First-principles data

## BaSrHfTiO6 [P4/nmm]
DFT-PBE results
calculated minimum direct band gap: 1.844 eV

## InTe (indium telluride) [P-6m2, hexagonal]
PBE+D3(BJ) results
remark: doubtful: the gap is so narrow that the bands may be inverted
direction-averaged hole mass m_h (harmonic mean): 0.073 m0
experiment: InTe (tetragonal, I4/mcm): hole mass 0.26 m_e

## CuS (copper sulfide) [Pmmn, orthorhombic]
r2SCAN+D3(BJ) results
N(E) within ~0.2 eV of E_F: 0.568 states/eV per atom
average band velocity magnitude at E_F: 4.296 10⁵ m/s

## intermetallic Fe3Co6InAl2 [Immm, orthorhombic], under biaxial strain of -3.6% in the (001) plane
DFT-PBEsol results
remark: doubtful
E_strain: 43.45 meV/atom

## Ga3Al3AsP5 [P1, triclinic], pressure: 1 GPa
HSE06@PBE results
calculated minimum direct band gap: 2.294 eV

## Si3Ge3N8 [Pm], +1% biaxial strain in the (001) plane
mBJ results
direction-averaged hole mass m_h (harmonic mean): 1.488 m0

## rock-salt NaF [Fm-3m, cubic]
PET-OMAD-S (machine-learned potential) results
atomic volume: 12.6 A^3/atom
experiment: volume 12.49 Å³/atom (341 K, diffraction)

## Zn7S5Se2 [I-4m2], +2.25% shear strain between [001] and [100]
DFT-PBEsol results
direction-averaged hole mass m_h (harmonic mean): 0.344 m0
E_strain: 1.440 meV/atom
shear stress: 1.016 GPa

## W3ReS7Te [P3m1, trigonal]
r2SCAN+rVV10 results
remark: doubtful: it includes the strain energy of another functional's geometry
E_form: -0.73 eV/atom

## hexagonal CsCdBr3
DFT (LDA) results
remark: doubtful
direction-averaged hole mass m_h (harmonic mean): 0.831 m0

## Mg2AsCl [R3m, rhombohedral]
DFT-PBEsol results
E_form: -0.80 eV/atom

## cubic perovskite KMnF3 [Pm-3m], spins alternating (110) planes
DFT-PBEsol results
atomic volume: 14.5 A^3/atom
experiment: KMnF3 (Pm-3m): volume 14.66 Å³/atom (190 K, diffraction)

## CuSn2ZnO4 [P4mm]
DFT (LDA) results
N(E) within ~0.2 eV of E_F: 0.250 states/eV per atom

## Na2Zn2O3 [P21/c], -2.4% biaxial strain in the (100) plane
HSE06@PBE results
calculated electronic band gap: 2.87 eV

## Na3TaNb2O9 (sodium tantalum niobium oxide) [P-3m1, trigonal], under biaxial strain of +2% in the (0001) plane
HSE06@PBE results
calculated electronic band gap: 3.54 eV

## TaWMo [Fmm2], +3% uniaxial strain along [100]
LAK results
calculated electronic band gap: 0.00 eV

## rock-salt ZrN [Fm-3m, cubic], (001) biaxial strain, ε_∥ = +2%, ε_⊥ = 0
DFT (LDA) results
N(E) within ~0.2 eV of E_F: 0.333 states/eV per atom
average band velocity magnitude at E_F: 10.13 10⁵ m/s
E_strain: 19.47 meV/atom
half-trace of the in-plane stress tensor (compression negative): 12.61 GPa

## ordered Ge0.25Si0.75O2 [P3, trigonal]
TPSS results
calculated electronic band gap: 5.13 eV

## FeO (iron oxide) [I-4m2, tetragonal], pressure: 6 GPa
DFT (LDA) results
magnetization M: 0.00 μB/atom

## GaAlB2N4 [P3m1, trigonal]
PBE+D3(BJ) results
atomic volume: 9.6 A^3/atom

## intermetallic ZrAl2Sn [Pmm2, orthorhombic], +1% [100] uniaxial strain
DFT-PBE results
calculated electronic band gap: 0.00 eV

## CuBrCl, ultrathin sheet
DFT-PBEsol results
magnetization M: 0.25 μB/atom

## MnPTe3, ultrathin sheet, strained -3% along both in-plane axes
DFT-PBEsol results
electron work function: 4.10 eV

## ordered SnS1.75Se0.25 [P3m1, trigonal]
PBE+D3(BJ) results
direction-averaged hole mass m_h (harmonic mean): 0.527 m0

## ordered Zr0.125Ti0.875N [C2/m, monoclinic], under biaxial strain of -0.5% in the (001) plane
AM05 results
calculated electronic band gap: 0.00 eV

## HfN (hafnium nitride) [P63/mmc, hexagonal]
DFT-PBE results
E_form: -1.72 eV/atom
experiment: HfN (Fm-3m): formation enthalpy -369.3 kJ/mol (298 K)

## ordered Ga0.5Al0.5N [P3m1, trigonal]
GLLB-SC results
direction-averaged hole mass m_h (harmonic mean): 0.768 m0

## NbFeSb [F-43m]
DFT (r2SCAN) results
bulk modulus B_0: 180 GPa

## half-Heusler LuPtBi
DFT-PBEsol results
atomic volume: 23.8 A^3/atom

## MnS (manganese sulfide) [Cmc21, orthorhombic], +1.5% [100] uniaxial strain
hybrid DFT (HSE06) results
magnetization M: 0.00 μB/atom

## YGaN2 (yttrium gallium nitride) [P3m1, trigonal]
PET-OMAD-S (machine-learned potential) results
frequency of the lowest Γ-point optical mode (negative values denote imaginary frequencies): 26.51 cm^-1

## Ca3AsBr3 [Pm-3m]
DFT (LDA) results
atomic volume: 27.9 A^3/atom